First-principles data

- Mg3Y2Sb4 [P-43m]: r²SCAN formation energy from the elements -0.68 eV atom⁻¹
- MgGeN2 [P3m1]: PET-OMat-S+D3(BJ) (machine-learned potential) bulk modulus 133 GPa
- Al4P3As [Amm2], (001) plane strained biaxially by -2.4%: PET-OMat-S (machine-learned potential) volume 21.0 Å³/atom
- VMo2CrN4 [P-6m2], [11-20], [0001] shear strain component = +1.8%: PBEsol mean nearest-neighbour (NN) spacing 2.044 Å, shortest Cr–neighbor distance in the first coordination shell 1.995 Å, distance from Cr to its farthest first-shell neighbor 2.037 Å
- Li2IrMoO6 [R-3]: LDA net magnetization 0.08 μB per atom
- ZrTiN2 [P2/m], +2.4% uniaxial strain along [001]: LDA computed band gap 0.00 eV
- Ag2AuCl3 [P-3m1], on the lattice of Ag2AuBr3: r2SCAN+D3(BJ)-ATM computed band gap 0.57 eV
- NiAs2 [C2/c]: PBE (remark: without LO-TO splitting) highest Γ-point phonon frequency 309 1/cm
- rocksalt NbC, (001) plane strained biaxially by -1.6%: PET-OMat-S (machine-learned potential) E_strain 12.59 meV atom⁻¹, average in-plane stress (σxx + σyy)/2 (tensile > 0) -11.59 GPa
- beta-GaSe [P63/mmc]: PBEsol+D3(BJ) computed min. direct gap 0.912 eV; vs measured: smallest direct gap = 1.97 eV (powder, diffuse reflectance)
- AlCu [P-1], +2% uniaxial strain along [001], other dimensions held: PBE average DOS within approximately ±0.2 eV of the Fermi level 0.229 states/eV per atom, E_strain 3.570 meV atom⁻¹, uniaxial stress (tension positive) 4.027 GPa
- Mn3Ni3Sn2 [Amm2], (001) plane strained biaxially by -2.4%: PBEsol net magnetization 0.83 μB per atom; vs measured: unstrained Ni1.5Mn1.5Sn (alloy, Fm-3m): saturation moment per atom = 1 μB (3 K, SQUID M(H) extrapolated from 7 T to zero field)